DFT results

Crystal & Symmetry & Case & Method & Remark & Result & experimental value \\
\hline
W3GeV5 & Fmm2 & - & SevenNet-0 (machine-learned potential) & - & formation energy -0.17 eV per atom & - \\
CaCuP & P63/mmc & -0.5% biaxial strain in the (0001) plane & DFT (r2SCAN) & - & strain normal to the (0001) plane 0.375 % & - \\
hcp Cu & - & - & PW91 & - & density of states within about 0.2 eV of the Fermi level 0.318 states/eV per atom; mean Fermi velocity 9.821 10⁵ m/s & - \\
TaScO4 & Pc & -2% isotropic strain within the (010) plane & DFT (PBEsol) & - & energy relative to the unstrained cell 7.219 meV/atom; mean in-plane stress, positive in tension -5.365 GPa & - \\
4H-GaSe & - & uniaxial [11-20] strain of +1%, laterally clamped & DFT (r2SCAN) & - & hole mass (harmonic mean over directions) 0.305 m_e & GaSe (P63mc): hole mass 1.17 m_e (film, 3 layers, in the basal plane, room-temperature ARPES) \\
wurtzite BN & - & uniaxially strained by +1% along [1-100] & DFT (LDA) & - & lattice constant a 2.545 Å; lattice constant c 4.179 Å; density 3.536 g/cm³; mean distance to the nearest neighbour 1.553 Å; shortest distance from N to its first shell of neighbours 1.553 Å; longest distance from N to its first shell of neighbours 1.565 Å & unstrained BN (wurtzite, P63mc): a = 2.55 Å (300 K), density 3.48 g/cm³ (300 K) \\
ordered Hg0.8Mg0.2Se0.2Te0.8 & R3m & - & r²SCAN+D3(BJ) & - & volume 33.3 Å³ per atom & - \\
AlGaInP3 & P3m1 & - & PET-MAD-S 1.6 (machine-learned potential) & without LO-TO splitting & highest zone-center phonon frequency 433 cm⁻¹ & - \\
Ge2VBiS5 & P3m1 & at 6 GPa & HSEsol & - & net magnetic moment 0.22 μB per atom & - \\
anatase HfO2 & I41/amd & - & DFT (PBE) & - & static dielectric constant 13.4 & HfO2 (phase not stated): static permittivity 25 (bulk value) \\
coesite (SiO2) & C2/c & - & non-SCC DFTB (tight binding) & - & volume 11.0 Å³ per atom & volume 11.39 Å³/atom (diffraction) \\
Li2TaNbO6 & R3 & - & DFT (PBEsol) & doubtful & mean electron effective mass 1.33 electron masses & - \\
Al2In3NP4 & R3m & - & PET-OMAD-S (machine-learned potential) & - & bulk modulus 79 GPa & - \\
Mo2Nb3WC3 & P3m1 & - & DFT (r2SCAN) & - & volume 13.3 Å³ per atom & - \\
YbGePCl & R3m & -0.8% biaxial strain in the (0001) plane & rev-vdW-DF2 & - & lattice constant a 3.781 Å; lattice constant c 22.97 Å; density 5.468 g/cm³; mean distance to the nearest neighbour 2.599 Å; shortest distance from Yb to its first shell of neighbours 2.678 Å; longest distance from Yb to its first shell of neighbours 2.843 Å & - \\
ordered Sc0.75In0.25N & C2/c & - & SevenNet-0 (machine-learned potential) & - & volume 11.8 Å³ per atom & - \\
NbAlSr2O6 & P4/mmm & - & DFT (r2SCAN) & doubtful & mean electron effective mass 0.43 electron masses & - \\
Pb3SSeTe & P3m1 & - & r²SCAN+rVV10 & - & volume 29.6 Å³ per atom & - \\
Co5IrTa2 & Amm2 & - & DFT (LDA) & - & formation energy -0.38 eV per atom & - \\
AlGa2Cu3O6 & C2/m & - & DFT (PBE) & - & formation energy -1.57 eV per atom & - \\
K3S2O & P3 & +0.8% isotropic strain within the (0001) plane & DFT (PBE) & - & lattice constant a 8.321 Å; lattice constant c 5.502 Å; density 1.987 g/cm³; mean distance to the nearest neighbour 2.291 Å; shortest distance from K to its first shell of neighbours 2.689 Å; longest distance from K to its first shell of neighbours 2.772 Å & - \\
C3Sn & P-4m2 & - & DFT (r2SCAN) & - & density 6.223 g/cm³; mean distance to the nearest neighbour 1.808 Å; lattice constant a 2.982 Å; lattice constant c 4.645 Å; mean distance from the C site to its 4 nearest neighbours 1.841 Å & - \\
PtSSe & C2/m & - & PBE+D3(BJ) & doubtful & density of states within about 0.2 eV of the Fermi level 0.139 states/eV per atom & - \\
TiZrLaKO6 & P2/m & - & DFT (r2SCAN) & doubtful & mean electron effective mass 0.74 electron masses & - \\
wurtzite BAs & P63mc & (0001) biaxial strain, ε∥ = +2.4%, ε⊥ = 0 & DFT (PBEsol) & - & lowest optical phonon at the zone centre (negative if imaginary) 129.2 cm⁻¹; mean electronic relative permittivity 9.894 & - \\
SnTi5P6 & C2/m & - & SevenNet-0 (machine-learned potential) & without LO-TO splitting & highest zone-center phonon frequency 324 cm⁻¹ & - \\
BiNbO4 & Cmmm & - & SevenNet-0 (machine-learned potential) & - & shear modulus (Hill average) 52.67 GPa; Young's modulus (Hill average) 141.7 GPa & - \\
WS2 & P63/mmc & -2% isotropic strain within the (0001) plane & PET-OMat-S+D3(BJ) (machine-learned potential) & - & lowest optical phonon at the zone centre (negative if imaginary) 22.31 cm⁻¹ & - \\
Zn2PdPt & Pmmm & - & DFT (PBEsol) & - & formation energy -0.57 eV per atom & - \\
SnHgS2 & P4/mmm & - & MACE-MPA-0 (machine-learned potential) & - & shear modulus (Hill average) 17.30 GPa; Young's modulus (Hill average) 46.79 GPa; Poisson's ratio (Hill average) 0.353; longitudinal speed of sound in a polycrystal 3.336 km/s; transverse speed of sound in a polycrystal 1.592 km/s; elastic Debye temperature 186.6 K & - \\
AgYLiP2 & Pmmm & - & vdW-DF-cx & - & lowest optical phonon at the zone centre (negative if imaginary) 71.18 cm⁻¹ & - \\
KGeI3 & Pm-3m & - & DFT (r2SCAN) & - & mean electron effective mass 0.08 electron masses & - \\